Q: What does r2SCAN meta-GGA give for rock-salt YAs?
A: The volume is 24.7 Å³ per atom.
As measured, YAs (Fm-3m) has a volume of 24.21 Å³/atom (diffraction).

Task: estimate the GFN1-xTB (tight binding) result for GeSi₄C₅ (P3m1, #156).
Answer: volume 11.5 Å³ per atom

Task: estimate the HSE06 hybrid DFT result for KLiWO₄ (I4̄, #82).
Answer: volume 19.5 Å³ per atom

Task: estimate the HSE06+D3 result for OsO₄ (I4̄2m, #121) (under 4 GPa).
Answer: volume 14.0 Å³ per atom
Measurements on OsO4 (C2) at ambient pressure find a volume of 16.43 Å³/atom (diffraction).

Q: What does SCAN+rVV10 give for TlCrO₂Cl₂ (Pmm2, #25) (FM state)?
A: The volume is 18.2 Å³ per atom.

Task: estimate the DFT (PBEsol) result for Pt2Al (P63/mmc).
Answer: volume 14.6 Å³ per atom

Task: estimate the PET-OMat-S (machine-learned potential) result for TiMo₂Al₂ (P4/mbm, #127) (-3.6% equibiaxial strain in (110)).
Answer: volume 14.9 Å³ per atom

Task: estimate the B1WC result for Sr₂CaNAs (P4/mmm, #123).
Answer: volume 24.1 Å³ per atom

Task: estimate the DFT (PBEsol) result for Cu₃Sn₂Sb (P4/mmm, #123).
Answer: volume 18.2 Å³ per atom

Task: estimate the DFT (PBEsol) result for Cu₂B₂S₃Se (Pc, #7).
Answer: volume 14.4 Å³ per atom

Task: estimate the revTPSS result for TaRuGe (P6̄m2, #187).
Answer: volume 15.1 Å³ per atom

Q: What does DFT-LDA give for Sc₂PbSb (Cmcm, #63)?
A: The volume is 23.5 Å³ per atom.

Task: estimate the DFT (PBEsol) result for Cd₆S₅Te (R3, #146).
Answer: volume 26.2 Å³ per atom

Task: estimate the DFT-LDA result for GaAl₅As₆ (Pmm2, #25).
Answer: volume 22.4 Å³ per atom

Task: estimate the PET-OMat-S (machine-learned potential) result for In₄Pd₆SnPb (C2/m, #12).
Answer: volume 18.9 Å³ per atom

Task: estimate the MACE-MPA-0 (machine-learned potential) result for Ag2BiGaS4 (I-42m).
Answer: volume 25.2 Å³ per atom